DFT results

[SevenNet-l3i5+D3(BJ) (machine-learned potential)] half-Heusler ScPdSb, (110)-plane biaxial strain: +2.25%, cell clamped out of plane (remark: without LO-TO splitting): highest Γ-point phonon frequency = 203 1/cm
[DFT (PBE)] HfGe2Si3N8 (Pm): average electron effective mass = 0.45 m₀
[optB88-vdW] InGa3SeS3 (P3m1), -0.8% equibiaxial strain in (0001): volume per atom = 24 Å³ per atom
[DFT (PBEsol)] MnFeCo2Ni4 (Pmm2), ε_[001] = +2.4%, uniaxial: volume per atom = 11 Å³ per atom
[DFT (PBE)] K2SnBrClI4 (I4mm): volume per atom = 41 Å³ per atom
[HSE06@PBE] MoSSe (P-6m2), P-6m2 ordering, 5% unlike pairs: theoretical VBM–CBM gap = 0.9 eV [observed: MoSSe (P3m1): band gap 1.96 eV (film, 1 layer, 13 K, scanning tunnelling spectroscopy)]
[DFT (PBE)] LiCo6P4 (P-6m2), -2% equibiaxial strain in (11-20): ε_⊥ (normal to the (11-20) plane) = 1.574 %
[DFT-LDA] 2H-Ag, ε_[0001] = +0.5%, uniaxial: volume per atom = 16 Å³ per atom [observed: unstrained Ag (P63/mmc): volume 17.81 Å³/atom (diffraction)]